Calculated properties

| formula | space group | system | method | remark | result | measured |
|---|---|---|---|---|---|---|
| C16H11BrO | P21/c | pressurized to 1 GPa | HSE06+D3 | - | mean atomic volume 10 Å³ per atom | C16H11BrO (P21/c) at ambient pressure: volume = 10.64 Å³/atom (153 K, diffraction) |
| Co5Ni | Cmmm | - | HSEsol | - | mean atomic volume 11 Å³ per atom | - |
| AuZnAs | F-43m | - | MACE-MPA-0 (machine-learned potential) | - | mean atomic volume 20 Å³ per atom | - |
| CFN | Imm2 | - | mTASK | - | conduction-band effective mass 0.95 mₑ | - |
| C17H22B10 | P-1 | - | HSE06+D3 | doubtful | conduction-band effective mass 5.56 mₑ | - |
| Co3Al4 | I4/mmm | +1.5% biaxial strain in the (001) plane | MEAM (force field) | doubtful: it relaxed to a cell whose proportions differ from the given one's by over 8% | strain energy Es 4.019 meV atom⁻¹; average of the two in-plane principal stresses (tension taken as positive) 3.369 GPa | - |
| As4Te3 | R-3m | fixed As4Se3 cell | rev-vdW-DF2 | - | theoretical Eg 0.0 eV | - |
| Pd2PtCo5 | Cmmm | - | r2SCAN | - | theoretical Eg 0.0 eV | - |
| CoCuSn6 | R-3 | - | PBEsol | - | formation energy per atom 0.0 eV/atom | - |
| Mg2AuAlTe4 | I-42m | - | HSE06 | - | formation energy per atom -0.7 eV/atom | - |
| V2MnGa | Ama2 | - | r2SCAN | - | density of electronic states g(E) within roughly 0.2 eV on either side of the Fermi level 0.622 states/eV per atom | - |
| CrPt5P | P4/mmm | ferromagnetic configuration | PBEsol+SOC | - | density of electronic states g(E) within roughly 0.4 eV on either side of the Fermi level 0.708 states/eV per atom; maximum atom-resolved spin moment 2.950 μ_B; magnitude of the largest atomic orbital magnetic moment 0.175 μ_B | - |
| BiSF | P63mc | - | LDA | doubtful: it includes the strain energy of another functional's geometry | energy difference ΔE with respect to the Pnma phase 61.77 meV atom⁻¹ | - |
| PtRhNiAl3 | P4mm | - | r²SCAN+rVV10 | - | density of electronic states g(E) within roughly 0.2 eV on either side of the Fermi level 0.336 states/eV per atom | - |
| SrMg2Hg6 | Immm | ε_biax = +3.6% in the (001) plane | r2SCAN | - | theoretical Eg 0.0 eV | - |
| TlNiAlF6 | P312 | +3.6% biaxial strain in the (0001) plane | WC | - | net magnetic moment μ 0.2 Bohr magnetons per atom | - |
| NbRuIrCu | Pmmm | - | PET-OMAD-S (machine-learned potential) | - | bulk modulus 245 GPa | - |
| KAlSe2 | I4/mcm | ε_biax = +2.4% in the (001) plane | HLE17 | - | absorption edge at α = 10 μm⁻¹ 4.509 eV; R(589 nm) 12.85 %; 589 nm refractive index 2.117; optical extinction coefficient at a wavelength of 589 nm 0.000; 193 nm refractive index 2.493; optical extinction coefficient at a wavelength of 193 nm 1.669 | - |
| Y3Ni2MnAl3 | P-62m | ε_biax = -1.5% in the (0001) plane | MACE-MPA-0 (machine-learned potential) | - | strain energy Es 1.759 meV atom⁻¹; average of the two in-plane principal stresses (tension taken as positive) -1.013 GPa | - |
| NiAu8 | I4/mmm | -1% uniaxial strain parallel to [100] | EAM (force field) | - | strain energy Es 0.512 meV atom⁻¹; uniaxial stress (tension positive) -1.024 GPa | - |
| post-perovskite MgGeO3 | Cmcm | at 2 GPa | r2SCAN | - | mean atomic volume 9 Å³ per atom | MgGeO3 (C2/c) at ambient pressure: volume = 10.88 Å³/atom (293 K, diffraction) |
| W5Cu | P4/mmm | - | r²SCAN+rVV10 | - | mean atomic volume 15 Å³ per atom | - |
| LaAlTiO5 | C2/c | ε_biax = -1.5% in the (001) plane | PET-MAD-S 1.6 (machine-learned potential) | - | mean atomic volume 12 Å³ per atom | - |
| C4H5N3O2 | P1 | - | r²SCAN+D3(BJ) | - | conduction-band effective mass 2.65 mₑ | - |
| ZnSn4Se5 | R-3m | - | PET-OMat-S (machine-learned potential) | without LO-TO splitting | ω_max(Γ) 159 cm⁻¹ | - |
| Mn3Si | Pm-3n | - | HSE06 | doubtful | Poisson's ratio (Hill) 0.138; polycrystalline longitudinal sound velocity 5.375 km s⁻¹; polycrystalline transverse sound velocity 3.483 km s⁻¹; θD from the mean sound velocity 456.7 K | - |
| 2H-TaSe2 | P63/mmc | - | rVV10 | - | mean atomic volume 23 Å³ per atom | volume = 21.58 Å³/atom (diffraction) |
| Y2Co2O5 | P42/m | - | HSE06 | - | maximum atom-resolved spin moment 1.010 μ_B | - |
| Ta2Cr3 | I4/mmm | - | r2SCAN | - | formation energy per atom 0.2 eV/atom | - |
| Au2InGa2 | P63/mmc | +2% uniaxial strain parallel to [0001] | r2SCAN | - | density of electronic states g(E) within roughly 0.2 eV on either side of the Fermi level 0.304 states/eV per atom; strain energy Es 2.984 meV atom⁻¹; uniaxial stress (tension positive) 2.428 GPa | - |
| MgScIr4 | F-43m | uniaxially strained by +1% along [111], zero transverse strain | r2SCAN | - | mean nearest-neighbour (NN) spacing 2.744 Å; min. Ir–1NN distance 2.591 Å; longest Ir bond length in the first coordination shell 2.615 Å | - |
| Ba2IrO6 | Fm-3m | - | r2SCAN | doubtful | min. O–1NN distance 1.865 Å; longest O bond length in the first coordination shell 1.865 Å | - |